NaCl-type SrO; AM05; one-third of the trace of the high-frequency dielectric tensor 3.839; mean long-wavelength refractive index 1.959; refractive index difference n_e − n_o 0.000 [experimental value: electronic permittivity = 3.5, refractive index = 1.871 (at 589 nm)]